First-principles data

We ran SevenNet-0 (machine-learned potential) on Au5PdSn6 in P-3m1, #164 and found that its elastic constant C44 is 12.66 GPa.

When Fe2PdPt in I4/mmm, #139 is calculated with PET-OMat-S (machine-learned potential), the elastic constant C44 is 105.0 GPa, the Poisson's ratio (Hill average) is 0.283, the longitudinal speed of sound in a polycrystal is 4.734 km/s, the transverse speed of sound in a polycrystal is 2.605 km/s and the elastic Debye temperature is 359.6 K.

We ran MACE-MPA-0 (machine-learned potential) on In3Pd8Sb in P-6m2, #187 and found that its elastic constant C44 is 12.29 GPa, its Poisson's ratio (Hill average) is 0.415, its longitudinal speed of sound in a polycrystal is 3.776 km/s, its transverse speed of sound in a polycrystal is 1.442 km/s and its elastic Debye temperature is 188.1 K.

When MgSe3Zn2 in P3m1, #156 is calculated with MACE-MPA-0 (machine-learned potential), the elastic constant C44 is 18.24 GPa.

When Hf8O13 in R-3, #148 is calculated with MACE-MPA-0 (machine-learned potential), the elastic constant C44 is 46.30 GPa, the Poisson's ratio (Hill average) is 0.399, the longitudinal speed of sound in a polycrystal is 4.674 km/s, the transverse speed of sound in a polycrystal is 1.915 km/s and the elastic Debye temperature is 265.8 K.

We ran PBE on fluorite-type CuAl2 in Fm-3m and found that its elastic constant C44 is 61.79 GPa, its Drude plasma energy (mean over directions) is 7.993 eV, its resistivity times mean free path, ρλ (mean over directions) is 9.318 10⁻¹⁶ Ω m², its Poisson's ratio (Hill average) is 0.264, its longitudinal speed of sound in a polycrystal is 6.474 km/s and its transverse speed of sound in a polycrystal is 3.666 km/s. Experimentally, CuAl2 (I4/mcm) has a Poisson's ratio of 0.34 (4.2 K, ultrasonic pulse-echo).

When AlLa3 in Pm-3m, #221 (constrained to the La3In lattice) is calculated with PBEsol, the elastic constant C44 is 24.59 GPa, the Poisson's ratio (Hill average) is 0.265, the longitudinal speed of sound in a polycrystal is 3.230 km/s, the transverse speed of sound in a polycrystal is 1.828 km/s and the elastic Debye temperature is 193.4 K. As measured, unstrained AlLa3 (Pm-3m) has a Debye temperature of 160 K (single crystal, calorimetric, T^3 term of the low-temperature heat capacity in 5 T).

We ran Stillinger-Weber (force field) on ordered ZnSe0.5Te0.5 in P-4m2, #115 and found that its elastic constant C44 is 37.03 GPa, its Poisson's ratio (Hill average) is 0.315, its longitudinal speed of sound in a polycrystal is 4.636 km/s, its transverse speed of sound in a polycrystal is 2.409 km/s and its elastic Debye temperature is 272.2 K.

When GeO8Zr3 in R-3m, #166 is calculated with rigid-ion Morse (force field), the elastic constant C44 is 233.9 GPa, the Poisson's ratio (Hill average) is 0.307, the longitudinal speed of sound in a polycrystal is 8.651 km/s, the transverse speed of sound in a polycrystal is 4.564 km/s and the elastic Debye temperature is 692.8 K.

When AlIn3P2Sb2 in R3m, #160 is calculated with SevenNet-l3i5+D3(BJ) (machine-learned potential), the elastic constant C44 is 15.29 GPa, the Poisson's ratio (Hill average) is 0.338, the Vickers hardness (empirical estimate) is 2.839 GPa, the longitudinal speed of sound in a polycrystal is 3.940 km/s, the transverse speed of sound in a polycrystal is 1.950 km/s and the elastic Debye temperature is 213.6 K.

We ran SevenNet-l3i5 (machine-learned potential) on BiFe2O6Ru in R3, #146 and found that its elastic constant C44 is 39.14 GPa, its Poisson's ratio (Hill average) is 0.369, its longitudinal speed of sound in a polycrystal is 5.212 km/s, its transverse speed of sound in a polycrystal is 2.375 km/s and its elastic Debye temperature is 345.5 K.

When ordered Mg0.5Cd0.5Se in R-3m, #166 (constrained to the MgZnSe2 lattice) is calculated with PET-MAD-S 1.6 (machine-learned potential), the elastic constant C44 is 52.51 GPa.

We ran LDA on rock-salt HfN in Fm-3m and found that its elastic constant C44 is 128.1 GPa, its Poisson's ratio (Hill average) is 0.260, its longitudinal speed of sound in a polycrystal is 6.178 km/s, its transverse speed of sound in a polycrystal is 3.521 km/s and its elastic Debye temperature is 521.6 K. Measurements on HfN (Fm-3m) find a C44 of 150 GPa (295 K, neutron scattering), a Poisson's ratio of 0.25 (cubic) and a Debye temperature of 421 K (calorimetric).

We ran PET-OMAD-S+D3(BJ) (machine-learned potential) on ordered CdS0.75Se0.25 in P3m1, #156 and found that its elastic constant C44 is 12.08 GPa.

When Al6N5P in P3m1 is calculated with PET-OMat-S (machine-learned potential), the elastic constant C44 is 86.75 GPa, the Poisson's ratio (Hill average) is 0.254, the Vickers hardness (empirical estimate) is 13.64 GPa, the longitudinal speed of sound in a polycrystal is 9.458 km/s, the transverse speed of sound in a polycrystal is 5.433 km/s and the elastic Debye temperature is 787.2 K.

We ran EAM (force field) on Zr2FeCu3 in R-3m and found that its elastic constant C44 is 53.21 GPa, its Poisson's ratio (Hill average) is 0.306, its longitudinal speed of sound in a polycrystal is 5.260 km/s, its transverse speed of sound in a polycrystal is 2.783 km/s and its elastic Debye temperature is 384.5 K.

We ran SevenNet-0 (machine-learned potential) on Ag2PtNi in P3m1 and found that its elastic constant C44 is 23.32 GPa, its Poisson's ratio (Hill average) is 0.387, its longitudinal speed of sound in a polycrystal is 3.905 km/s, its transverse speed of sound in a polycrystal is 1.677 km/s and its elastic Debye temperature is 225.9 K.

When In3PSb2 in P3m1, #156 is calculated with PET-OMat-S (machine-learned potential), the elastic constant C44 is 17.30 GPa, the Poisson's ratio (Hill average) is 0.288, the Vickers hardness (empirical estimate) is 3.083 GPa, the longitudinal speed of sound in a polycrystal is 3.638 km/s, the transverse speed of sound in a polycrystal is 1.986 km/s and the elastic Debye temperature is 205.4 K.

We ran PET-OMat-S (machine-learned potential) on GaNi6Si2 in P-62m, #189 and found that its elastic constant C44 is 91.85 GPa, its Poisson's ratio (Hill average) is 0.323, its longitudinal speed of sound in a polycrystal is 6.059 km/s, its transverse speed of sound in a polycrystal is 3.099 km/s and its elastic Debye temperature is 460.6 K.

We ran PET-OMAD-S (machine-learned potential) on Al2CdPt in P-3m1, #164 and found that its elastic constant C44 is 5.61 GPa and its Poisson's ratio (Hill average) is 0.333.

When As2Ga4InP3 in R3m, #160 is calculated with MACE-MPA-0+D3(BJ) (machine-learned potential), the elastic constant C44 is 30.27 GPa.

We ran MACE-MPA-0 (machine-learned potential) on AlGa2LuO6 in R3, #146 and found that its elastic constant C44 is 74.09 GPa, its Poisson's ratio (Hill average) is 0.305, its longitudinal speed of sound in a polycrystal is 6.380 km/s, its transverse speed of sound in a polycrystal is 3.381 km/s and its elastic Debye temperature is 515.1 K.

We ran optB88-vdW on cubic O3Re in Pm-3m, #221 and found that its elastic constant C44 is 69.42 GPa, its Poisson's ratio (Hill average) is 0.278, its longitudinal speed of sound in a polycrystal is 7.560 km/s, its transverse speed of sound in a polycrystal is 4.194 km/s and its elastic Debye temperature is 587.1 K. As measured, it has a C44 of 68 GPa (O3Re type, single crystal, 303 K, free vibration resonance), a Poisson's ratio of 0.212 (cubic, 300 K, Hill average from single-crystal elastic constants, ultrasonic pulse) and a Debye temperature of 327 K (cubic O3Re type, calorimetric, specific heat).

We ran PBEsol on bcc Mo and found that its elastic constant C44 is 106.0 GPa, its melting point is 2830 K, its Poisson's ratio (Hill average) is 0.306, its longitudinal speed of sound in a polycrystal is 6.561 km/s, its transverse speed of sound in a polycrystal is 3.469 km/s and its elastic Debye temperature is 464.4 K. Measurements on it find a C44 of 109 GPa (body-centered cubic, quoted earlier experiment), a melting point of 2617 °C, or 2890 K (cubic), a Poisson's ratio of 0.32 (isotropic), a longitudinal speed of sound of 6300 m/s (typical value), a transverse speed of sound of 3350 m/s, or 3.35 km/s (bcc) and a Debye temperature of 450 K (low-temperature value).

When BiSb7 in R3m, #160 is calculated with r²SCAN+D3(BJ), the elastic constant C44 is 31.95 GPa, the Poisson's ratio (Hill average) is 0.232, the longitudinal speed of sound in a polycrystal is 3.223 km/s, the transverse speed of sound in a polycrystal is 1.904 km/s and the elastic Debye temperature is 199.1 K.

When rhombohedral GeI3Rb is calculated with PET-OMat-S (machine-learned potential), the elastic constant C44 is 3.57 GPa, the Poisson's ratio (Hill average) is 0.236, the longitudinal speed of sound in a polycrystal is 1.793 km/s, the transverse speed of sound in a polycrystal is 1.054 km/s and the elastic Debye temperature is 96.73 K.

We ran rev-vdW-DF2 on B2NP in P-6m2, #187 (remark: doubtful) and found that its elastic constant C44 is 9.14 GPa and its Poisson's ratio (Hill average) is 0.292.

When AlAsIn2P2 in P3m1, #156 is calculated with GFN1-xTB (tight binding), the elastic constant C44 is 20.85 GPa.

When cubic NNb is calculated with vdW-DF-cx, the elastic constant C44 is 81.20 GPa, the Poisson's ratio (Hill average) is 0.314, the longitudinal speed of sound in a polycrystal is 7.881 km/s, the transverse speed of sound in a polycrystal is 4.102 km/s and the elastic Debye temperature is 621.3 K. In experiments on it, the C44 is 117 GPa (295 K, neutron scattering), the Poisson's ratio is 0.26 (sound velocity) and the Debye temperature is 363 K (calorimetric, heat capacity). In experiments on NNb (hexagonal epsilon-NNb, P63/mmc), the longitudinal speed of sound is 8.77 km/s (ceramic, 300 K, ultrasonic interferometry) and the transverse speed of sound is 4.91 km/s (ceramic, 300 K, ultrasonic interferometry).

We ran PBE on CsCl-type AlRu and found that its elastic constant C44 is 123.5 GPa, its Poisson's ratio (Hill average) is 0.275, its longitudinal speed of sound in a polycrystal is 6.612 km/s, its transverse speed of sound in a polycrystal is 3.685 km/s and its elastic Debye temperature is 511.4 K. As measured, it has a Poisson's ratio of 0.28 (polycrystal, experimental column of Table 8).

When hcp Ag is calculated with EAM (force field), the elastic constant C44 is 22.19 GPa.

We ran PBE on ordered HgSe0.5Te0.5 in R3m, #160 (remark: doubtful) and found that its elastic constant C44 is 10.80 GPa, its Poisson's ratio (Hill average) is 0.354, its longitudinal speed of sound in a polycrystal is 2.686 km/s, its transverse speed of sound in a polycrystal is 1.277 km/s and its elastic Debye temperature is 131.8 K.